Within DFT-PBEsol, ScCoAl4Si (P4/mmm) is found to have a formation energy from the elements of -0.48 eV/atom. Within DFT-r2SCAN, Li$_{2}$PNS$_{2}$ (No. 36) is found to have a formation energy from the elements of -1.00 eV/atom. LiZnP (No. 186) was studied in DFT-r2SCAN, where its formation energy from the elements equals -0.61 eV/atom. Föppl-structure Li$_{2}$O$_{2}$ was studied in optB86b-vdW, where its formation energy from the elements equals -1.56 eV/atom. Experimentally, it has a formation enthalpy of -632.62 kJ/mol, or -1.6392 eV/atom (hexagonal, 298 K). Within DFT-PBEsol, Sc2RhH3 (Immm) is found to have a formation energy from the elements of -0.73 eV/atom. Within DFT-r2SCAN, NaYF4 (P4/mmm) is found to have a formation energy from the elements of -3.99 eV/atom. Experiment gives NaYF4 (alloy, P-6) a formation enthalpy of -2311 kJ/mol (298 K, oxide melt solution calorimetry). Within r2SCAN+rVV10, SnNbO$_{3}$F (No. 9) is found to have a formation energy from the elements of -2.58 eV/atom. C15 TiFe$_{2}$ was studied in DFT-r2SCAN, where its formation energy from the elements equals -0.22 eV/atom. In the lab, TiFe2 (hexagonal, P63/mmc) shows a formation enthalpy of -87.4 kJ/mol (298 K). HfBeB (No. 194) was studied in DFT-r2SCAN, where its formation energy from the elements equals -0.65 eV/atom. Within DFT-r2SCAN, ThBeGa2B (I4mm) is found to have a formation energy from the elements of -0.22 eV/atom. NaVWO$_{6}$ (No. 146) was studied in DFT-PBE, where its formation energy from the elements equals -2.17 eV/atom. Within DFT-HSE06, RbAc$_{2}$GaSb$_{2}$O$_{10}$ (No. 123) is found to have a formation energy from the elements of -2.19 eV/atom. NaCaSbF$_{6}$ (No. 143) was studied in DFT-r2SCAN, where its formation energy from the elements equals -3.17 eV/atom. Within r2SCAN+rVV10, Mg$_{3}$SbCl$_{3}$ (No. 221) is found to have a formation energy from the elements of -1.48 eV/atom. B2 ScAl (No. 221) was studied in DFT-r2SCAN, where its formation energy from the elements equals -0.48 eV/atom. ZnSb$_{2}$O$_{4}$ (No. 135) was studied in r2SCAN+rVV10, where its formation energy from the elements equals -1.52 eV/atom. Within DFT-r2SCAN, Sc$_{2}$Ir$_{6}$P (No. 225) is found to have a formation energy from the elements of -0.75 eV/atom. Within r2SCAN+rVV10, CsCuSe$_{4}$ (No. 19) is found to have a formation energy from the elements of -0.51 eV/atom. Li2CaPt2 (I4/mmm) was studied in DFT-r2SCAN, where its formation energy from the elements equals -0.60 eV/atom. Na(H$_{2}$S)(SeH) (No. 12) was studied in r2SCAN+rVV10, where its formation energy from the elements equals -0.39 eV/atom. Within DFT-r2SCAN, Ti$_{2}$VB$_{4}$C (No. 166) is found to have a formation energy from the elements of -0.94 eV/atom. LiNi$_{2}$CrO$_{4}$ (No. 69) was studied in r2SCAN+U, where its formation energy from the elements equals -1.81 eV/atom. NiSc2RuTe2 (I-42d) was studied in r2SCAN+rVV10, where its formation energy from the elements equals -0.88 eV/atom. η-Ti$_{3}$N$_{2}$ was studied in r2SCAN+rVV10, where its formation energy from the elements equals -1.73 eV/atom.